| Compound | Symmetry | System | Functional | Result | measured |
|---|---|---|---|---|---|
| Pb5S4Te | R-3m | - | PBE0 | calculated smallest direct gap 1.456 eV | - |
| rock-salt CaO | - | +1.6% biaxial strain in the (111) plane, other dimensions held | HSE06 hybrid DFT | calculated smallest direct gap 5.656 eV | unstrained CaO (NaCl structure, Fm-3m): smallest direct gap 6.88 eV (2 K, at X) |
| Mg3Zn2O5 (magnesium zinc oxide) | C2/m | -1.5% biaxial strain in the (010) plane | HSE06 hybrid DFT | calculated smallest direct gap 5.077 eV; energy relative to the unstrained cell 5.117 meV/atom; mean in-plane stress, positive in tension -5.876 GPa | - |
| monoclinic Ga2O3 | - | -2% biaxial strain in the (001) plane | DFT (PBEsol) | calculated smallest direct gap 2.471 eV | unstrained Ga2O3 (β, C2/m): smallest direct gap 4.9 eV (ARPES) |
| Na3VS2Se2 | Fmm2 | - | r2SCANh | calculated smallest direct gap 1.638 eV | - |
| CsRb5Au2Br4 (cesium rubidium gold bromide) | C2/m | - | GW (G₀W₀@r2SCAN) | calculated smallest direct gap 5.517 eV | - |
| CaAl2O4 (calcium aluminum oxide) | P21/m | +1.6% biaxial strain in the (001) plane | DFT (PBEsol) | calculated smallest direct gap 5.106 eV | - |
| Ag2HgCl2Br2 | C2 | - | HSE06 hybrid DFT | calculated smallest direct gap 2.653 eV | - |
| Rb2ZnF4 | I4/mmm | on the lattice of Rb2CdF4 | DFT-LDA | calculated smallest direct gap 4.858 eV | - |
| Ga5AlSb6 (gallium aluminum antimonide) | Pmm2 | - | HSEsol+SOC | calculated smallest direct gap 0.649 eV | - |
| CdHgZnSe3 (cadmium mercury zinc selenide) | Cm | - | r2SCAN meta-GGA | calculated smallest direct gap 0.568 eV | - |
| cubic CdF2 | - | - | TM | calculated smallest direct gap 3.514 eV | smallest direct gap 8.4 eV |